Simulation summary

compound & space group & method & volume [Å³ per atom] & measured \\
\hline
EuAc3O4S2 & P3m1 & r2SCAN & 21.0 & - \\
Ag3Cu3Mn2O10 & P-1 & r2SCAN+U & 12.5 & - \\
Mn(OH)Cl & P63mc & r2SCAN+U+rVV10 & 13.4 & - \\
Co2MnFe2SnO8 & C2/m & r2SCAN+U & 11.5 & - \\
cubic Rb3Bi & Fm-3m & r2SCAN & 45.5 & - \\
chalcopyrite CuAlS2 & I-42d & HSE06 & 18.7 & volume 18.57 Å³/atom (diffraction) \\
Na3Co2O6 & Fdd2 & r2SCAN & 10.4 & - \\
Ca3(CN2)Te2 & C2/m & r2SCAN & 23.6 & - \\
CrTiF5 & C2/c & r2SCAN+rVV10 & 13.3 & - \\
Pb(OH)2 & Cmc2_1 & r2SCAN+rVV10 & 12.1 & - \\
TiIrSi & P-62m & r2SCAN & 14.4 & - \\
pyrite-type MgO2 & - & PBE0 & 9.4 & - \\
TlFeCrF6 & Imma & r2SCAN+U & 15.2 & - \\
Rb2PtI4 & P4/mmm & r2SCAN+rVV10 & 43.9 & - \\
EuNiAl4Si2 & P4/mmm & r2SCAN & 17.2 & - \\
PtAuSe3 & P2/m & r2SCAN+rVV10 & 24.3 & - \\
MgIn2S4 & P3m1 & r2SCAN & 24.4 & MgIn2S4 (Fd-3m): volume 21.80 Å³/atom (diffraction) \\
Lu2OCl & P-3m1 & r2SCAN+rVV10 & 18.7 & - \\
Mg3Mn5O12 & P1 & PBE & 9.9 & - \\
EuAgBi & P63mc & r2SCAN & 28.0 & EuAgBi (P63/mmc): volume 27.94 Å³/atom (diffraction) \\
Ca2SbCl & I4_1/amd & r2SCAN+rVV10 & 29.1 & - \\
TiPd2 & I4/mmm & r2SCAN & 15.2 & - \\
spinel ZnNi2O4 & - & r2SCAN & 9.8 & - \\
Ag5Pb2O6 & P-3m1 & r2SCAN & 17.6 & Ag5Pb2O6 (P-31m): volume 15.03 Å³/atom (diffraction) \\